DFT results

We ran r²SCAN+rVV10 on the potassium tantalum telluride KTa3Te3 (space group P6_3/m) and found that its largest local moment is 0.36 μ_B, its saturation magnetization is 0.00 T, its magnitude of the spin polarization at the Fermi level is 0.00 % and its lowest energy among non-FM spin configurations, referenced to FM is -27 meV per magnetic atom. We ran r2SCAN on Sr2NiZn2As3 (space group P63/mmc) (remark: the magnetic order is undecided) and found that its largest local moment is 0.22 μ_B, its saturation magnetization is 0.02 T, its magnitude of the spin polarization at the Fermi level is 59 % and its lowest energy among non-FM spin configurations, referenced to FM is 0.0 meV per magnetic atom. When Cu3Au-type PtNi3 is calculated with r2SCAN, the largest local moment is 0.91 μ_B, the saturation magnetization is 0.70 T, the magnitude of the spin polarization at the Fermi level is 76 % and the lowest energy among non-FM spin configurations, referenced to FM is 83 meV per magnetic atom. When it is measured, the saturation moment per atom is 0.415 μB (Cu3Au type, 0 K, ordered state). We ran r2SCAN on the protactinium osmium antimonide PaOsSb3 (space group Pbcm) and found that its largest local moment is 0.45 μ_B, its saturation magnetization is 0.00 T, its magnitude of the spin polarization at the Fermi level is 0.00 % and its lowest energy among non-FM spin configurations, referenced to FM is -9 meV per magnetic atom. We ran r²SCAN+U on the magnesium titanium oxide Mg4TiO5 (space group P2/c) (remark: the magnetic order is undecided) and found that its largest local moment is 1.20 μ_B and its saturation magnetization is 0.00 T. We ran r2SCAN on Ni4Pt (space group I4/m) and found that its largest local moment is 0.86 μ_B, its saturation magnetization is 0.71 T, its magnitude of the spin polarization at the Fermi level is 73 % and its lowest energy among non-FM spin configurations, referenced to FM is 86 meV per magnetic atom. When the titanium oxide Ti7O11 (space group C2/m) is calculated with r2SCAN (remark: the magnetic order is undecided), the largest local moment is 0.31 μ_B, the saturation magnetization is 0.00 T and the magnitude of the spin polarization at the Fermi level is 0.00 %. When Mn2HF3 (space group Cmcm) is calculated with r²SCAN+U, the largest local moment is 4.10 μ_B, the saturation magnetization is 0.00 T and the lowest energy among non-FM spin configurations, referenced to FM is -26.5 meV per magnetic atom. When ScCrTe3 (space group P6322) is calculated with HSE06 (remark: the magnetic order is undecided), the largest local moment is 3.29 μ_B and the saturation magnetization is 0.00 T. We ran r²SCAN+U on PbCu6O8 (space group Fm-3m) and found that its largest local moment is 0.62 μ_B, its saturation magnetization is 0.00 T and its lowest energy among non-FM spin configurations, referenced to FM is -52 meV per magnetic atom. When SmMoO3 (space group Pnma) is calculated with r2SCAN (remark: 4f moments left out), the largest local moment is 1.50 μ_B, the saturation magnetization is 0.00 T and the lowest energy among non-FM spin configurations, referenced to FM is -169 meV per magnetic atom. When Ba4Cu2Sc2O9 (space group Fmmm) is calculated with r²SCAN+U, the largest local moment is 0.44 μ_B, the saturation magnetization is 0.00 T and the lowest energy among non-FM spin configurations, referenced to FM is -195 meV per magnetic atom. We ran r2SCAN on NaCa3Y4Ir16 (space group P-43m) (remark: the magnetic order is undecided) and found that its largest local moment is 0.11 μ_B, its saturation magnetization is 0.04 T, its magnitude of the spin polarization at the Fermi level is 24 % and its lowest energy among non-FM spin configurations, referenced to FM is 1 meV per magnetic atom. When the barium indium neptunium sulfide Ba2InNpS6 (space group P2_1/c) is calculated with r2SCAN, the largest local moment is 2.34 μ_B, the saturation magnetization is 0.09 T and the lowest energy among non-FM spin configurations, referenced to FM is 11 meV per magnetic atom. We ran r2SCAN on KFeS2 (space group C2/c) and found that its largest local moment is 3.24 μ_B and its saturation magnetization is 0.00 T. In experiments on it, the ordered moment is 2.43 μB (for Fe). We ran HSE06 on Al2GaMnSb3Se (space group R3m) and found that its largest local moment is 4.47 μ_B, its saturation magnetization is 0.00 T and its lowest energy among non-FM spin configurations, referenced to FM is -26 meV per magnetic atom.